Calculated properties

Compound; Space group; Case; experiment; Functional; Remark; Result
Hf1 S1 Se3 V1; P3m1; -; -; RPBE; -; "electronic DOS in a window of about ±0.2 eV centered on the Fermi energy 0.318 states/eV per atom; spin polarization around the Fermi energy 67.24 %; maximum local spin moment 1.181 μB"
lithium gallium telluride; -; nanosheet, lattice fixed to that of InGaTe2; -; HSE06; doubtful: this k-mesh is coarse for a metal; work function Φ 6.40 eV
antimony; -; nanosheet; -; r²SCAN; doubtful: it relaxed to a cell whose proportions differ from the given one's by over 8%; ionization energy 4.29 eV
CdMg5O6; Cm; -; -; GGA-PBE; -; atomic volume 13.1 Å^3/atom
Mo2 S3 Se5 W2; P3m1; -; -; PBE+D3(BJ); -; "length of lattice vector a 3.230 Å; lattice parameter c 24.99 Å; crystal density 7.727 g/cm^3; mean nearest-neighbor separation 2.469 Å"
Ca1 O6 Pb1 Ti2; P4/mmm; at 4.5 GPa; -; GGA-PBEsol; -; calculated electronic band gap 1.97 eV
Ga2 In5 Sb7; R3m; -; -; GGA-PBE; -; formation energy from the elements -0.12 eV/atom
TaNbC2; P-6m2; -; -; GGA-PBE; -; "crystal density 11.01 g/cm^3; mean nearest-neighbor separation 2.240 Å; length of lattice vector a 3.111 Å; lattice parameter c 5.358 Å; mean distance d_avg of the 6 nearest atoms from the C site 2.241 Å"
I1 In2 P1; P-6m2; -; -; HSE06@PBE; -; calculated electronic band gap 1.09 eV
Co2 Cu1 Nb1; P3m1; -; -; GGA-PBEsol; -; atomic volume 12.6 Å^3/atom
Fe3Al; Fm-3m; on the lattice of Fe3Ga; -; r²SCAN; -; lowest zone-center optical phonon frequency (negative if imaginary) 178.1 cm^-1
B1 Si2 Ti6; P-62m; -; -; GGA-PBEsol; doubtful: it includes the strain energy of another functional's geometry; formation energy from the elements -0.70 eV/atom
Al1 B3 Sb4; Amm2; -; -; rVV10; -; atomic volume 25.9 Å^3/atom
Ti7Cu3Al4; P4mm; -2% biaxial strain in the (001) plane; -; GGA-PBE; -; magnetic moment per atom 0.00 μB/atom
Ag3 Cu3 Sn2; Pm; +1.6% strain along [001], no Poisson relaxation; -; PET-OMat-S (machine-learned potential); -; "strain-induced change in total energy 1.402 meV atom⁻¹; uniaxial stress (tension positive) 1.601 GPa"
trigonal tellurium; -; -; highest zone-centre phonon = 142 cm⁻¹ (Raman); r2SCAN+D4; without LO-TO splitting; highest Γ-point phonon frequency 139 cm^-1
rutile germanium dioxide; -; relaxed from the Pnnm structure; -; r²SCAN; doubtful: it includes the strain energy of another functional's geometry; energy relative to the Pbcn phase -36.29 meV atom⁻¹
Ni1 Pt1; R-3m; -; -; GGA-PBEsol; -; "length of lattice vector a 2.679 Å; lattice parameter c 12.55 Å; crystal density 16.20 g/cm^3; mean nearest-neighbor separation 2.602 Å"
Ba4 O15 Pb1 Ti5; P4/mmm; -; -; PET-MAD-S 1.6 (machine-learned potential); -; atomic volume 12.6 Å^3/atom
perovskite strontium ferrate(IV); -; -; saturation moment per atom = 0.7 μB (in a saturating field, 4 K, pulsed-field magnetization along [111]); r²SCAN; -; magnetic moment per atom 0.78 μB/atom
Cu1 O2 Zn1; R3m; -; -; MACE-MPA-0 (machine-learned potential); -; atomic volume 12.1 Å^3/atom
As1 Bi1 Sr3; Pm-3m; at 3 GPa; -; r²SCAN; -; "length of lattice vector a 5.693 Å; crystal density 4.920 g/cm^3; mean nearest-neighbor separation 3.082 Å; shortest center-to-vertex distance in the Sr coordination polyhedron 2.847 Å; longest Sr–neighbour distance in the first coordination sphere 2.847 Å; dilatation ΔV/V -7.900 %"
LuTaO4; Cmmm; -; -; GGA-PBEsol; without LO-TO splitting; highest Γ-point phonon frequency 815 cm^-1
Co1 Cr1 Si2; P21; shear strain of +6.75% between the [001] and [010] directions; -; GGA-PBE; -; magnetic moment per atom 0.15 μB/atom